How well do first-principles methods describe AgHC2O2 (P21/c)?

### Volume
| source | value | notes |
|---|---|---|
| r²SCAN+rVV10 | 10.72 Å³/atom | calculated |
| expt. | 11.26 Å³/atom | 293 K, diffraction |